Computed values

## NiIrCu$_{6}$ in No. 123, (001)-plane biaxial strain: -1%
WC results
density of states N(E) averaged over approximately E$_{F}$ ± 0.2 eV: 0.764 states/eV per atom

## LaCuSn$_{2}$ in No. 63
PBEsol results
density of states N(E) averaged over approximately E$_{F}$ ± 0.2 eV: 0.275 states/eV per atom

## Ba2Pd3O5 in Cmmm, at 15 GPa
optB88-vdW results
density of states N(E) averaged over approximately E$_{F}$ ± 0.2 eV: 0.587 states/eV per atom

## A15 Mo3Al in Pm-3n
HSE06 results
remark: doubtful: the average over energy may be far from the value at the Fermi level itself, and can even change the other way
density of states N(E) averaged over approximately E$_{F}$ ± 0.2 eV: 0.359 states/eV per atom

## Pd5AuIn4 in P4/mmm, +3% biaxial strain in the (100) plane, other dimensions held
r²SCAN results
density of states N(E) averaged over approximately E$_{F}$ ± 0.2 eV: 0.350 states/eV per atom
energy relative to the unstrained structure: 25.00 meV atom⁻¹
⟨σ$_{∥}$⟩ (tension positive): 7.245 GPa

## Er$_{3}$Co$_{2}$Zn in No. 123
PBEsol results
density of states N(E) averaged over approximately E$_{F}$ ± 0.2 eV: 2.000 states/eV per atom
spin polarization ratio near the Fermi energy: -71.80 %
largest local magnetic moment (spin contribution): 2.575 μ_B

## NbWGe$_{2}$Si$_{2}$ in No. 12, (001)-plane biaxial strain: +0.8%
revTPSS results
density of states N(E) averaged over approximately E$_{F}$ ± 0.2 eV: 0.256 states/eV per atom

## CoSn$_{2}$ in No. 140, ε_[001] = -0.75%, uniaxial
r²SCAN results
density of states N(E) averaged over approximately E$_{F}$ ± 0.2 eV: 0.439 states/eV per atom
energy relative to the unstrained structure: 0.513 meV atom⁻¹
uniaxial stress (+ tensile, − compressive): -1.395 GPa

## Tl2CrFCl3 in Immm
PBEsol results
remark: doubtful: it relaxed to a cell whose proportions differ from the given one's by over 8%
density of states N(E) averaged over approximately E$_{F}$ ± 0.2 eV: 0.226 states/eV per atom
spin polarization ratio near the Fermi energy: 91.45 %
largest local magnetic moment (spin contribution): 3.212 μ_B

## AmP in Fm-3m
r²SCAN results
density of states N(E) averaged over approximately E$_{F}$ ± 0.2 eV: 1.431 states/eV per atom
average electron speed at the Fermi level: 2.119 10⁵ m/s
spin polarization ratio near the Fermi energy: 99.27 %
largest local magnetic moment (spin contribution): 5.951 μ_B

## CsRb$_{3}$Pb$_{2}$Sb$_{4}$ in No. 38, lattice parameters set to CsRb$_{3}$Pt$_{2}$Sb$_{4}$ values
TASK results
remark: doubtful
density of states N(E) averaged over approximately E$_{F}$ ± 0.2 eV: 0.717 states/eV per atom

## Mn$_{2}$CoSn in No. 216
OFR2 results
density of states N(E) averaged over approximately E$_{F}$ ± 0.2 eV: 1.200 states/eV per atom
average electron speed at the Fermi level: 2.290 10⁵ m/s
spin polarization ratio near the Fermi energy: -57.76 %
largest local magnetic moment (spin contribution): 3.198 μ_B

## MoCo2Ti in I4/mmm
MS0 results
density of states N(E) averaged over approximately E$_{F}$ ± 0.2 eV: 1.131 states/eV per atom
average electron speed at the Fermi level: 3.326 10⁵ m/s

## Zr$_{4}$Si$_{2}$CN in No. 164, lattice parameters set to Ti$_{4}$Si$_{2}$CN values
HSE06 results
density of states N(E) averaged over approximately E$_{F}$ ± 0.2 eV: 0.252 states/eV per atom
VRH shear modulus G: 171.6 GPa
polycrystalline Young's modulus (Hill): 450.4 GPa
single-crystal elastic constant C11: 533.5 GPa
single-crystal elastic constant C12: 286.2 GPa
single-crystal elastic constant C13: 341.4 GPa

## BaSbAs$_{2}$ in No. 12, applied [010]–[100] shear of +2.25%
MS-B86bl results
density of states N(E) averaged over approximately E$_{F}$ ± 0.2 eV: 0.058 states/eV per atom

## YbNiIn$_{2}$ in No. 63
LDA results
density of states N(E) averaged over approximately E$_{F}$ ± 0.2 eV: 1.760 states/eV per atom

## ZrMoWN$_{3}$ in No. 44
PBEsol results
density of states N(E) averaged over approximately E$_{F}$ ± 0.2 eV: 0.493 states/eV per atom

## TaPd2Cu in I4/mmm
HISS results
density of states N(E) averaged over approximately E$_{F}$ ± 0.2 eV: 0.375 states/eV per atom
average electron speed at the Fermi level: 2.989 10⁵ m/s
VRH shear modulus G: 79.80 GPa
polycrystalline Young's modulus (Hill): 213.6 GPa
single-crystal elastic constant C11: 263.4 GPa
single-crystal elastic constant C12: 211.7 GPa

## Ti$_{5}$ZnGa$_{2}$ in No. 139
PBEsol results
density of states N(E) averaged over approximately E$_{F}$ ± 0.2 eV: 0.929 states/eV per atom

## Fe3Al in Fm-3m, +1% biaxial strain in the (111) plane
HSE06 results
density of states N(E) averaged over approximately E$_{F}$ ± 0.2 eV: 0.461 states/eV per atom
spin polarization ratio near the Fermi energy: -47.46 %
largest local magnetic moment (spin contribution): 2.876 μ_B
experimental value: unstrained Fe3Al (Fm-3m): ordered moment 1.5 μB (for Fe)

## V$_{4}$Al in No. 69, lattice parameters set to Nb$_{4}$Al values
PBEsol results
density of states N(E) averaged over approximately E$_{F}$ ± 0.2 eV: 1.649 states/eV per atom

## SrPdAgAsSb in No. 129
r²SCAN results
density of states N(E) averaged over approximately E$_{F}$ ± 0.2 eV: 0.413 states/eV per atom

## Mg$_{6}$Rh$_{2}$Pt in No. 164, (0001)-plane biaxial strain: +2%
SCAN results
density of states N(E) averaged over approximately E$_{F}$ ± 0.2 eV: 0.284 states/eV per atom

## AgAuNiSn in P3m1
AM05 results
density of states N(E) averaged over approximately E$_{F}$ ± 0.2 eV: 0.398 states/eV per atom
average electron speed at the Fermi level: 5.874 10⁵ m/s